Q: What does PBE give for Cu2InAlO4 [C2/m]?
A: The Debye temperature derived from elastic moduli is 441.8 K.

Q: What does PBEsol give for B3BiAsSb [P3m1]?
A: The Debye temperature derived from elastic moduli is 438.9 K.

When Fe (Im-3m) is measured, the Debye temperature is 470 K (compiled low-temperature limit).
Q: What does PBE give for fcc elemental iron (remark: not the ground state)?
A: The Debye temperature derived from elastic moduli is 600.8 K.

Task: estimate the MACE-MPA-0 (machine-learned potential) result for orthorhombic MgRuO3 [Pnma].
Answer: Debye temperature derived from elastic moduli 493.3 K

Task: estimate the PET-OMAD-S (machine-learned potential) result for Ga2InBAs4 [Pm].
Answer: Debye temperature derived from elastic moduli 317.5 K

Experiment gives MnS (Fm-3m) a Debye temperature of 420 K (NaCl type, from elastic constants).
Q: What does PBE give for rocksalt manganous sulfide (remark: not the ground state)?
A: The Debye temperature derived from elastic moduli is 389.2 K.

Q: What does PBEsol give for cubic Cd3SnS4 [Pm-3m]?
A: The Debye temperature derived from elastic moduli is 297.2 K.

Task: estimate the PBE result for monoclinic RbFePBr [Cc] (remark: doubtful).
Answer: Debye temperature derived from elastic moduli 157.4 K